- W5Nb2 in C2/m, #12, ε_[100] = +2%, uniaxial: MACE-MPA-0 (machine-learned potential) strain energy 5.371 meV/atom, stress along the uniaxial loading direction (positive for tension) 5.072 GPa
- BN in Fmm2, #42, under uniaxial strain of +2.4% in the [100] direction, other dimensions fixed: GFN1-xTB (tight binding) minimum optical phonon frequency ω_min at the Γ point (imaginary modes negative) 646.6 cm-1
- alpha-quartz GeO2 in P3221: GGA-PBEsol calculated minimum direct band gap 3.420 eV; vs experiment: band gap = 6.6 eV (hexagonal, quartz type)
- W2Ta in Fmmm, #69, biaxially strained by +0.75% in the (001) plane: r²SCAN minimum optical phonon frequency ω_min at the Γ point (imaginary modes negative) 123.4 cm-1
- TiSnPb2O6 in R3m, #160: LDA conduction-band effective mass 0.91 m_0
- Zr3MoN4 in P-6m2: r²SCAN lattice parameter a 3.100 angstrom, length of lattice vector c 11.07 angstrom, mass density 7.675 g cm⁻³, average nearest-neighbour interatomic distance 2.234 angstrom
- VHfZrNbO8 in I-4, at 1.5 GPa: AM05 max. atomic spin moment m_s 1.418 μ_B
- 2H-MnBaO3 in P63/mmc, #194: LDA+U (remark: not the ground state) calculated bandgap 1.38 eV
- TiAlPbLaO6 in P42/mmc, #131: AM05 (remark: doubtful) conduction-band effective mass 1.31 m_0
- GaSbO4 in P3121, #152: LDA (remark: doubtful) directionally averaged hole effective mass (harmonic mean) 3.500 m_0
- Fe2BiLaO6 in R32, #155, ferromagnetically ordered: WC (remark: doubtful: it includes the strain energy of another functional's geometry) E_form -1.85 eV atom⁻¹
- Ga4PAs2Sb in P3m1, #156: r²SCAN volume per atom 23.6 Å³ per atom
- GaAs: HSE06 calculated bandgap 0.94 eV; vs experiment: band gap = 1.42 eV (zincblende, 300 K, spectroscopic ellipsometry)
- AlGa2P2Sb in P3m1, #156: GGA-PBEsol volume per atom 22.9 Å³ per atom
- Ti3GeO8 in Cm, #8, biaxially strained by -1.5% in the (100) plane: rigid-ion Morse (force field) volume per atom 11.0 Å³ per atom
- Ga5P3As2 in R3m, #160, biaxially strained by +2.4% in the (0001) plane: GGA-PBE calculated bandgap 0.56 eV; vs experiment: unstrained GaAs0.4P0.6 (alloy, F-43m): band gap = 2.1 eV (300 K)
- VSnLiF6 in P312, #149: PBE+U magnetic moment 0.22 Bohr magnetons per atom
- Ga2InYN4 in I-4, #82: r²SCAN lattice parameter a 4.895 angstrom, length of lattice vector c 9.289 angstrom, mass density 5.958 g cm⁻³, average nearest-neighbour interatomic distance 2.028 angstrom
- cubic BAs, under +2.25% shear between [110] and [001]: LDA directionally averaged hole effective mass (harmonic mean) 0.234 m_0, strain energy 3.272 meV/atom, shear component of the stress tensor 3.474 GPa
- Al8SrBa in Cmmm, #65, ε_[100] = -0.8%, uniaxial: GGA-PBE lattice parameter a 6.336 angstrom, unit-cell parameter b 11.31 angstrom, length of lattice vector c 6.393 angstrom, mass density 3.196 g cm⁻³, average nearest-neighbour interatomic distance 2.831 angstrom, smallest first-neighbour distance of strontium 3.435 angstrom
- TiHfSi3Ge in Cm, #8: r²SCAN lattice parameter a 7.239 angstrom, unit-cell parameter b 7.251 angstrom, length of lattice vector c 7.369 angstrom, mass density 6.790 g cm⁻³, average nearest-neighbour interatomic distance 2.539 angstrom, β angle of the conventional unit cell 104.2 degrees
- Mo3W2TaN6 in P3m1, #156: GGA-PBEsol volume per atom 11.8 Å³ per atom
- AlGa2Sc3N6 in Cm, #8, biaxially strained by +0.8% in the (100) plane: AM05 directionally averaged hole effective mass (harmonic mean) 0.792 m_0
- SiNbCN in P4/mmm, #123: MACE-MPA-0 (machine-learned potential) elastic stiffness c44 43.44 GPa, ν_H 0.354, polycrystalline longitudinal elastic wave velocity v_l 7.780 km/s, polycrystalline shear wave velocity 3.700 km/s, θ_D from elastic constants 563.0 K
- IrScSi3 in I4mm, #107: GGA-PBEsol lattice parameter a 4.057 angstrom, length of lattice vector c 9.781 angstrom, mass density 6.630 g cm⁻³, average nearest-neighbour interatomic distance 2.437 angstrom, smallest first-neighbour distance of silicon 2.279 angstrom, longest center-to-vertex distance in the Si coordination polyhedron 2.501 angstrom
- CoF2 in P42/mnm, #136: RPBE (remark: not the ground state) magnetic moment 1.00 Bohr magnetons per atom
- NiCoRuSi6 in I4mm, #107: r²SCAN calculated bandgap 0.00 eV
- cubic double perovskite InAgCs2Br6: optB88-vdW volume per atom 34.6 Å³ per atom
- Co3Si in P63/mmc, #194, AFM stacking of FM (0001) layers: GGA-PBE (remark: doubtful: it includes the strain energy of another functional's geometry) ΔE vs. the FM-initialized calculation 10.50 meV per Co atom
- CSiO4 in I-4, #82: GGA-PBE minimum optical phonon frequency ω_min at the Γ point (imaginary modes negative) 220.5 cm-1, one-third of the trace of the high-frequency dielectric tensor 2.675, directionally averaged long-wavelength refractive index 1.635, birefringence Δn (n_e − n_o) 0.006
- ZrHf4O10 in C2/m, #12: WC volume per atom 10.7 Å³ per atom
- face-centered cubic Mg: GGA-PBE mean density of states in a window of roughly ±0.2 eV centred on E_F 0.465 states/eV per atom, Hill shear modulus 16.31 GPa, E_Hill 42.55 GPa, ν_H 0.304, polycrystalline longitudinal elastic wave velocity v_l 5.742 km/s, polycrystalline shear wave velocity 3.044 km/s; vs experiment: Mg (P63/mmc): shear modulus = 16.5 GPa (298 K), Young's modulus = 44.6 GPa (single crystal, Hill average of measured single-crystal constants), longitudinal speed of sound = 5823 m/s (293 K); Mg (hcp, P63/mmc): Poisson's ratio = 0.29 (polycrystal); Mg (phase not stated): transverse speed of sound = 3.05 km/s (polycrystal, drawn and annealed)